Simulation summary

GeIn2Te4 (R3m, No. 160)
functional: HSEsol
calculated band-gap energy: 0.0 eV

CdSiNSb (P3m1, No. 156), uniaxial strain ε = +0.75% along [1-100]
functional: DFT-PBE
remark: without LO-TO splitting
highest phonon wavenumber at q = 0 (without LO–TO splitting): 835 cm-1

CuAu-I ordered GaInAs2, pressure: 1.5 GPa
functional: r²SCAN+rVV10
calculated band-gap energy: 0.4 eV
expt.: Ga0.5In0.5As (alloy, F-43m): band gap 0.72 eV (polycrystal, 300 K, direct, n = 5e16 to 2.5e18 cm-3, photoconductivity)

TaCo4Al (P-3m1), no spin
functional: DFT-PBE
cell volume per atom: 12 Å³/atom

Co2SeS (P-6m2, No. 187)
functional: PET-OMat-S (machine-learned potential)
C44: 20.88 GPa
Poisson's ratio (Hill): 0.360
aggregate compressional wave velocity VP: 4.731 km/s
transverse sound velocity vt of the polycrystalline aggregate: 2.215 km/s
elastic-constant Debye temperature TD: 310.3 K

MoWO5 (I4mm, No. 107), pressure: 8 GPa
functional: DFT-PBE
a-axis length: 5.246 Å
cell length c: 8.600 Å
mass density: 5.049 g/cm3
mean distance to the closest neighbouring atom: 1.854 Å
average distance from the Mo site to its 5 nearest neighbors: 1.875 Å

SnSi3 (P-4m2, No. 115)
functional: SCAN
cell volume per atom: 23 Å³/atom

LaTaTe (P4/nmm, No. 129), pressure: 2 GPa
functional: PW91
average DOS within approximately ±0.2 eV of the Fermi level: 1.532 states/eV per atom

B2 ThP
functional: PET-OMat-S (machine-learned potential)
cell volume per atom: 22 Å³/atom
expt.: ThP (Fm-3m): volume 24.80 Å³/atom (diffraction)

ScInAlN3 (P3m1)
functional: PET-MAD-S 1.6 (machine-learned potential)
remark: without LO-TO splitting
highest phonon wavenumber at q = 0 (without LO–TO splitting): 714 cm-1

TiMoS3Se (P3m1, No. 156), uniaxial strain ε = -0.5% along [11-20]
functional: DFT (LDA)
cell volume per atom: 18 Å³/atom

MgZn2O3 (Imm2, No. 44), +3% (001) biaxial strain
functional: DFT-PBE
remark: without LO-TO splitting
highest phonon wavenumber at q = 0 (without LO–TO splitting): 515 cm-1

cubic Laves phase ZrMo2, under uniaxial strain of +1.6% in the [110] direction, other dimensions fixed
functional: EAM (force field)
strain energy: 4.907 meV atom⁻¹
longitudinal stress in uniaxial tension (+) or compression (−): 5.377 GPa

Co3Cu3Sn2 (R-3m)
functional: DFT-PBE
cell volume per atom: 14 Å³/atom

Al2TaNbO8 (Cm, No. 8), +0.75% (001) biaxial strain
functional: DFT-PBE
strain energy: 1.369 meV atom⁻¹
average in-plane stress (σxx + σyy)/2 (tensile > 0): 2.688 GPa

NbZr2O6 (Immm), at 4 GPa
functional: DFT-PBEsol
a-axis length: 3.546 Å
unit-cell edge length b: 4.983 Å
cell length c: 10.64 Å
mass density: 6.564 g/cm3
mean distance to the closest neighbouring atom: 2.150 Å
average distance from the Nb site to its 8 nearest neighbors: 2.144 Å

KSn2Cl5 (I4/mcm), at 2 GPa
functional: DFT-PBE
remark: doubtful
effective mass of electrons: 0.49 m_e

ZrPtSi (F-43m, No. 216), -0.5% (001) biaxial strain
functional: DFT-PBE
remark: without LO-TO splitting
highest phonon wavenumber at q = 0 (without LO–TO splitting): 261 cm-1

Ta2NbCrN4 (P3m1, No. 156), +3.6% (0001) biaxial strain
functional: DFT-PBE
remark: doubtful
ε⊥ (normal to the (0001) plane): -4.236 %

PbIn (R-3m, No. 166)
functional: DFT-PBE
cell volume per atom: 30 Å³/atom

SiO2 (P6222)
functional: revPBE
remark: doubtful: it includes the strain energy of another functional's geometry
enthalpy of formation: -2.6 eV atom⁻¹
expt.: SiO2 (P3221): formation enthalpy -3.146 eV/atom (298.15 K, CODATA key value)

ZrTiS2Se2, 2D sheet, uniaxial strain of +2% parallel to the shortest primitive vector
functional: DFT-r2SCAN
remark: doubtful
ionisation energy: 5.9 eV

NiCO3 (R-3c)
functional: DFT-PBEsol
largest single-site spin moment (m_max): 1.509 Bohr magnetons
expt.: ordered moment 1.9 μB (for Ni, at 4.5 K, by neutron diffraction, on a powder)

Pb5Se4Te (I-4m2, No. 119)
functional: DFT-PBEsol
remark: doubtful
hole effective mass (harmonic mean over directions): 0.485 m_e

LiIn (Pm-3m, No. 221)
functional: optB88-vdW
average DOS within approximately ±0.2 eV of the Fermi level: 0.321 states/eV per atom
average vF: 12.13 10⁵ m/s
relative energy E_rel (reference: Fd-3m structure): -27.49 meV atom⁻¹

AlPO4 (I-4, No. 82), -1.5% (001) biaxial strain
functional: DFT-PBEsol
remark: without LO-TO splitting
highest phonon wavenumber at q = 0 (without LO–TO splitting): 1085 cm-1

SnGe (R3m), +2% biaxial strain in the (0001) plane
functional: DFT-PBEsol
remark: doubtful
strain energy: 6.621 meV atom⁻¹

W2ReS5Se, sheet
functional: PW91
magnetization M: 0.0 μB per atom

Au2Bi (P6_3/mmc, No. 194)
functional: DFT-r2SCAN
enthalpy of formation: 0.2 eV atom⁻¹

YSc2GaN4 (I4/mmm, No. 139)
functional: PET-OMAD-S (machine-learned potential)
cell volume per atom: 12 Å³/atom

chalcopyrite CuInS2 (I-42d, No. 122)
functional: DFT-PBE
cell volume per atom: 22 Å³/atom
expt.: volume 21.04 Å³/atom (diffraction)

MnO (R-3m, No. 166), uniaxial strain ε = -1% along [11-20]
functional: rigid-ion Morse (force field)
remark: doubtful
strain energy: 0.666 meV atom⁻¹
longitudinal stress in uniaxial tension (+) or compression (−): -1.959 GPa